DFT results

formula & symmetry & case & method & result & expt. \\
\hline
Mo16 O44 Y1 & P1, no. 1 & - & r2SCAN+U & largest site-resolved magnetic moment 1.34 Bohr magnetons; magnetic polarization J 0.01 T & - \\
dolomite-type SrSn(BO3)2 & - & - & DFT-r2SCAN & crystallographic density Dx 4.51 g cm⁻³; E_hull (compound itself excluded from the hull) -17 meV per atom; E_coh 6.07 eV per atom & - \\
orthorhombic MnCoSi & Pnma, no. 62 & - & phonons alone in PBEsol, with the spins held in order, at 300 K & phonon-limited electron MFP at 300 K 5.8 nm; ρph(300 K) 55.63 μΩ cm & - \\
BiPt2Te3 & P-3m1 & - & r2SCAN, from the optical spectrum & Drude plasma frequency 4.45 eV & - \\
Ca1 O6 V2 & C2/m, no. 12 & - & DFT-r2SCAN & net spin moment 0.00 μ_B/atom & - \\
M-LiTa3O8 & - & - & r2SCAN+rVV10 & shear modulus μ 71 GPa; Young's modulus E 180 GPa & - \\
CePtGa & Pnma & - & r2SCAN+rVV10 & bulk modulus 105 GPa & - \\
fcc Th & - & - & DFT-r2SCAN & cell volume per atom 32.0 A^3/atom & volume 32.86 Å³/atom (diffraction) \\
O2 Sc2 Sn1 & I4/mmm, no. 139 & - & r2SCAN+rVV10 & width of the spectral range with hyperbolic behavior 1.44 eV; CIELAB chroma 4; L* 67; a* (+ red, − green) 0.00; CIELAB b* 4; minimum plasma energy over polarizations 0.50 eV & - \\
Ba1 Bi2 Ga1 & C2/m, no. 12 & - & DFT-r2SCAN & cell volume per atom 35.2 A^3/atom & - \\
Zr4Ir & I4/m & (121) surface & DFT-r2SCAN & surface energy per unit area 1.62 J m-2 & - \\
Cu2TeSe3 & Cc & - & DFT-HSE06 & E_f -0.14 eV per atom & - \\